HgZn3Ba4As4 (space group P1, no. 1)
functional: r²SCAN
remark: without LO-TO splitting
ω_max(Γ): 174 cm^-1

PbSrN2 (space group I-42d, no. 122)
functional: GGA-PBEsol
remark: without LO-TO splitting
ω_max(Γ): 543 cm^-1

B19 PdTi (space group Pmma, no. 51)
functional: HSE
remark: without LO-TO splitting
ω_max(Γ): 245 cm^-1

AlY2Si2 (space group Immm, no. 71), -1% biaxial strain parallel to (001)
functional: HSE
remark: without LO-TO splitting
ω_max(Γ): 405 cm^-1

Cu4V3 (space group P6/mmm, no. 191)
functional: HSE
remark: without LO-TO splitting
ω_max(Γ): 297 cm^-1

InRbCs2F4 (space group P2/m, no. 10)
functional: PET-MAD-S 1.6+D3(BJ) (machine-learned potential)
remark: without LO-TO splitting
ω_max(Γ): 238 cm^-1

Ru3Zn (space group P-6m2)
functional: GGA-PBEsol
remark: without LO-TO splitting
ω_max(Γ): 283 cm^-1

GaSr2Ge (space group Amm2, no. 38)
functional: PET-MAD-S 1.6 (machine-learned potential)
remark: without LO-TO splitting
ω_max(Γ): 185 cm^-1

MoLuO4Br (space group P-1, no. 2)
functional: GGA-PBEsol
remark: without LO-TO splitting
ω_max(Γ): 944 cm^-1

K3In2Br5 (space group I4/mmm), +3.38% shear strain between [110] and [001]
functional: HSE
remark: without LO-TO splitting
ω_max(Γ): 133 cm^-1

Pb3S2Se (space group C2/c, no. 15), -2.4% biaxial strain in (001), no Poisson relaxation
functional: GGA-PBEsol
remark: without LO-TO splitting
ω_max(Γ): 223 cm^-1

TiWSi2 (space group Imm2, no. 44)
functional: HSE
remark: without LO-TO splitting
ω_max(Γ): 454 cm^-1

Cd7Se6Te (space group R3m, no. 160)
functional: MACE-MPA-0 (machine-learned potential)
remark: without LO-TO splitting
ω_max(Γ): 181 cm^-1

HfGe2TiO8 (space group Cmmm)
functional: PET-OMAD-S (machine-learned potential)
remark: without LO-TO splitting
ω_max(Γ): 795 cm^-1

InAl2B2N5 (space group Imm2), -3% uniaxial strain along [001]
functional: r²SCAN
remark: without LO-TO splitting
ω_max(Γ): 958 cm^-1

GaCu3Mg4 (space group P4/mmm, no. 123)
functional: GGA-PBEsol
remark: without LO-TO splitting
ω_max(Γ): 299 cm^-1

wurtzite BP (space group P63mc), +1.5% biaxial strain in the (11-20) plane
functional: GGA-PBEsol
remark: without LO-TO splitting
ω_max(Γ): 798 cm^-1
experiment: unstrained BP (zinc blende, F-43m): highest zone-centre phonon = 794 cm⁻¹ (300 K, Raman scattering)

Hg2Mg2S3Se (space group P3m1, no. 156)
functional: r²SCAN
remark: without LO-TO splitting
ω_max(Γ): 359 cm^-1

AgSr2O2I (space group R-3m, no. 166)
functional: r²SCAN
remark: without LO-TO splitting
ω_max(Γ): 534 cm^-1

SnCdCu2SeTe3 (space group Cm, no. 8), under uniaxial strain of -1.5% in the [010] direction
functional: MACE-MPA-0 (machine-learned potential)
remark: without LO-TO splitting
ω_max(Γ): 186 cm^-1

GaTi4C2P (space group P-6m2, no. 187)
functional: GGA-PBEsol
remark: without LO-TO splitting
ω_max(Γ): 628 cm^-1

SnAu7 (space group Fm-3m, no. 225)
functional: r²SCAN
remark: without LO-TO splitting
ω_max(Γ): 135 cm^-1

Al3VZr2 (space group R-3m, no. 166), under uniaxial strain of -2.4% in the [0001] direction
functional: r²SCAN
remark: without LO-TO splitting
ω_max(Γ): 463 cm^-1

LiC2O2 (space group C2/m, no. 12), +2% biaxial strain in (010), no Poisson relaxation
functional: HISS
remark: without LO-TO splitting
ω_max(Γ): 1944 cm^-1

Sc3Pt2 (space group P-3m1)
functional: GGA-PBEsol
remark: without LO-TO splitting
ω_max(Γ): 248 cm^-1

Cu4Ti3 (space group I4/mmm, no. 139), under uniaxial strain of +1% in the [001] direction
functional: r²SCAN
remark: without LO-TO splitting
ω_max(Γ): 320 cm^-1

MgSnSe2 (space group P63mc, no. 186)
functional: rVV10
remark: without LO-TO splitting
ω_max(Γ): 293 cm^-1

Nb2HfN (space group P4/nmm, no. 129), +3% biaxial strain in (001), no Poisson relaxation
functional: r²SCAN
remark: without LO-TO splitting
ω_max(Γ): 524 cm^-1

Al2BeTe3Se (space group P1, no. 1), under uniaxial strain of +3% in the [100] direction
functional: r²SCAN
remark: without LO-TO splitting
ω_max(Γ): 448 cm^-1

Sn2Ge5Si (space group P3m1), +3% uniaxial strain along [0001], other dimensions held
functional: GFN1-xTB (tight binding)
remark: without LO-TO splitting
ω_max(Γ): 342 cm^-1

InCr2 (space group I4/mmm, no. 139)
functional: vdW-DF3-opt1
remark: without LO-TO splitting
ω_max(Γ): 353 cm^-1

GaAl5P5As (space group Cm), at 1 GPa
functional: GGA-PBEsol
remark: without LO-TO splitting
ω_max(Γ): 446 cm^-1